HSE06 predicts that a substitutional S impurity at the Br site (S_Br) in Sr2H2BrI in P4mm (1 out of 4) has a computed largest eigenvalue gap in the neighborhood of the Fermi level of 2.763 eV, a computed energy separation between the highest filled and lowest empty states of 1.243 eV, a net spin magnetization integrated over the cell of 1 μ_B and a largest local spin magnetic moment μ_spin of 0.734 μ_B.

DD-RSH-CAM predicts that a substitutional Mo impurity at the Ge site (Mo_Ge) in ZnGeO3 in Pnma (1 out of 8) has a computed largest eigenvalue gap in the neighborhood of the Fermi level of 3.578 eV, a computed energy separation between the highest filled and lowest empty states of 3.578 eV, a net spin magnetization integrated over the cell of 2 μ_B and a largest local spin magnetic moment μ_spin of 1.264 μ_B.

r²SCAN predicts that a substitutional Os impurity at the Ru site (Os_Ru) in CaRuO4 in I4_1/amd (1 out of 8) has a computed largest eigenvalue gap in the neighborhood of the Fermi level of 0.725 eV and a computed energy separation between the highest filled and lowest empty states of 0.725 eV.

M08-SO gives Ir substituting for Sr (6-fold site) in Sr3SiO5 in P4/ncc (1 in 12) a computed largest eigenvalue gap in the neighborhood of the Fermi level of 5.629 eV, a computed energy separation between the highest filled and lowest empty states of 5.629 eV, a net spin magnetization integrated over the cell of 1 μ_B and a largest local spin magnetic moment μ_spin of 0.894 μ_B.

PBEsol gives a neutral Se-on-S antisite in Ga2SSe2 in Imm2 (45-atom cell) a computed largest eigenvalue gap in the neighborhood of the Fermi level of 1.127 eV and a computed energy separation between the highest filled and lowest empty states of 1.127 eV.

optB88-vdW gives NaFeO2 in Pc a computed largest eigenvalue gap in the neighborhood of the Fermi level of 1.525 eV and a computed energy separation between the highest filled and lowest empty states of 1.525 eV.

HSE06+D3(BJ) predicts that ZrSSe in P6_3mc has a computed largest eigenvalue gap in the neighborhood of the Fermi level of 1.433 eV and a computed energy separation between the highest filled and lowest empty states of 1.433 eV. As measured, ZrSSe (P-3m1) has a band gap of 1.46 eV (single crystal, n-type, approximate).

LDA predicts that a substitutional Te impurity at the I site (Te_I) in Zn3AsBr2I in Pm (1 out of 4) has a computed largest eigenvalue gap in the neighborhood of the Fermi level of 0.998 eV and a computed energy separation between the highest filled and lowest empty states of 0.000 eV.

HSE06 gives As substituting for O (site 1 of 4) in Zn2SiO4-V in Imma (1 in 16) a computed largest eigenvalue gap in the neighborhood of the Fermi level of 1.411 eV, a computed energy separation between the highest filled and lowest empty states of 1.411 eV, a net spin magnetization integrated over the cell of 1 μ_B and a largest local spin magnetic moment μ_spin of 0.383 μ_B. As measured, undoped Zn2SiO4 (willemite, R-3) has a band gap of 5.4 eV.

LDA gives Sc substituting for Sr in SrZrO3 in Pnma (1 in 8) a computed largest eigenvalue gap in the neighborhood of the Fermi level of 3.858 eV and a computed energy separation between the highest filled and lowest empty states of 0.000 eV.

r2SCAN0 predicts that Cu substituting for Zn in K4ZnSb2 in R-3m (1 in 4) (remark: doubtful: differences from other cells or methods may come from unequal k-meshes, smearings or other settings) has a computed largest eigenvalue gap in the neighborhood of the Fermi level of 1.234 eV and a computed energy separation between the highest filled and lowest empty states of 1.234 eV.

HISS+SOC predicts that cubic ScN has a computed largest eigenvalue gap in the neighborhood of the Fermi level of 1.450 eV and a computed energy separation between the highest filled and lowest empty states of 1.450 eV. In experiments on it, the band gap is 1.2 eV (rock salt, ARPES).

DD-RSH-CAM gives a neutral Te vacancy defect (v_Te) (site 5 of 6) in MgCd2Te3 in Cm (36-atom supercell) a computed largest eigenvalue gap in the neighborhood of the Fermi level of 2.023 eV and a computed energy separation between the highest filled and lowest empty states of 2.023 eV.

evGW0@r2SCAN predicts that a substitutional Be impurity at the Sn site (Be_Sn) in 4H-SnS2 (1 out of 8) has a computed largest eigenvalue gap in the neighborhood of the Fermi level of 2.363 eV and a computed energy separation between the highest filled and lowest empty states of 2.363 eV. In the lab, undoped SnS2 (4-layer polytype, P63mc) shows a band gap of 2.22 eV (optical absorption).

HSE06 gives neutral interstitial Cu (Cu_i) in hexagonal LaPO4 (36-atom supercell) a computed largest eigenvalue gap in the neighborhood of the Fermi level of 1.637 eV, a computed energy separation between the highest filled and lowest empty states of 1.539 eV, a net spin magnetization integrated over the cell of 1 μ_B and a largest local spin magnetic moment μ_spin of 0.153 μ_B. Experiment gives undoped LaPO4 (P21/c) an optical gap of 8.0 eV (host exciton creation energy near 10 K).

LDA+U predicts that Cd3Zn4SSe6 in Cm has a computed largest eigenvalue gap in the neighborhood of the Fermi level of 0.758 eV and a computed energy separation between the highest filled and lowest empty states of 0.758 eV.

OFR2 gives a neutral Ga-on-P antisite defect (Ga_P) (site 2 of 5) in Ga5AlP5Sb in Pmm2 (24-atom supercell) (remark: doubtful) a computed largest eigenvalue gap in the neighborhood of the Fermi level of 0.629 eV.

r2SCAN+D3(BJ)-ATM gives a neutral Sc vacancy in ScGa2AlN4 in Cmmm (32-atom cell) a computed largest eigenvalue gap in the neighborhood of the Fermi level of 0.984 eV and a computed energy separation between the highest filled and lowest empty states of 0.000 eV.

TASK gives BeSe in P4/nmm a computed largest eigenvalue gap in the neighborhood of the Fermi level of 4.102 eV and a computed energy separation between the highest filled and lowest empty states of 4.102 eV. Measurements on BeSe (F-43m) find a band gap of 4.2 eV.

HSE06 gives a substitutional Pd impurity at the Li site (Pd_Li) in h-LiMnBO3 (1 out of 6) (remark: not the ground state; doubtful) a computed largest eigenvalue gap in the neighborhood of the Fermi level of 2.393 eV, a computed energy separation between the highest filled and lowest empty states of 2.393 eV, a net spin magnetization integrated over the cell of 29 μ_B and a largest local spin magnetic moment μ_spin of 4.574 μ_B.

r2SCANh predicts that Nb substituting for Ta in Ca2Ta2O7 in C2/m (1 in 6) has a computed largest eigenvalue gap in the neighborhood of the Fermi level of 5.734 eV and a computed energy separation between the highest filled and lowest empty states of 5.734 eV.

HSE06 predicts that Al substituting for Cd in MgCdZnS3 in C2 (1 in 5) has a computed largest eigenvalue gap in the neighborhood of the Fermi level of 3.113 eV and a computed energy separation between the highest filled and lowest empty states of 0.000 eV.

HISS gives a two-dimensional (2D) nanosheet of AsSe2 a computed largest eigenvalue gap in the neighborhood of the Fermi level of 1.761 eV and a computed energy separation between the highest filled and lowest empty states of 1.761 eV.

HSE06 predicts that Ag substituting for Cu in stannite Cu2CdSiTe4 in I-42m (1 in 8) has a computed largest eigenvalue gap in the neighborhood of the Fermi level of 1.201 eV and a computed energy separation between the highest filled and lowest empty states of 1.201 eV.